DFT results

* Ba2AgSbO6 in I4/m, -2.4% uniaxial strain along [001]: HSE06 (remark: doubtful: the k-points may have missed a band edge, or a crossing of bands) theoretical minimum vertical band gap 2.143 eV
* y-yttrium pyrosilicate, shear strain of +6.75% between the [001] and [010] directions: HSE06 theoretical minimum vertical band gap 7.102 eV
* scandium(III) telluride in Fddd, no. 70: TPSSh theoretical minimum vertical band gap 0.557 eV
* In4Al2P5As in P3m1, no. 156, biaxially strained by +0.8% in the (0001) plane: TPSS theoretical minimum vertical band gap 0.920 eV
* CdH12TeO9 in R3, no. 146, 4.5 GPa: PBEsol theoretical minimum vertical band gap 4.244 eV
* AgBiOSe in P4/nmm, no. 129: HSE12 theoretical minimum vertical band gap 1.606 eV
* GaAlPAs in Pmm2: LDA theoretical minimum vertical band gap 1.278 eV
* Ba2ZnSeO6 in R-3m, no. 166: DD-r²SCANH theoretical minimum vertical band gap 3.849 eV
* BaTiV2O8 in P-3m1, no. 164: TASK theoretical minimum vertical band gap 3.061 eV
* cinnabar (HgS) in P3221: rev-vdW-DF2 theoretical minimum vertical band gap 1.179 eV; vs experiment: band gap 2.1 eV (cinnabar (alpha), direct)
* Ge2Sb4SeTe7 in Pm, no. 6, shear strain of +3.38% between the [010] and [001] directions: GW (G0W0@HSE06) (remark: doubtful) theoretical minimum vertical band gap 0.475 eV
* PbAg2S2 in I41/amd: HSE06 theoretical minimum vertical band gap 1.806 eV
* lead metastannate in C2/m, no. 12, biaxially strained by +0.75% in the (001) plane: revPBE0 theoretical minimum vertical band gap 3.953 eV; vs experiment: unstrained PbSnO3 (Fd-3m): band gap 2.8 eV (powder, UV-vis diffuse reflectance)
* Ba4PBiSe in I4mm: PBEsol theoretical minimum vertical band gap 0.358 eV
* strontium metatantalate in C2/m, no. 12, biaxially strained by +0.5% in the (100) plane: PBE0 theoretical minimum vertical band gap 6.482 eV; vs experiment: unstrained SrTa2O6 (orthorhombic, Pnma): band gap 4.4 eV
* Cu4Zn2SiGeSe6Te2 in Pm, no. 6, shear strain of +1.8% between the [010] and [100] directions: HSE06 theoretical minimum vertical band gap 0.892 eV, elastic strain energy 0.784 meV per atom, τ 0.599 GPa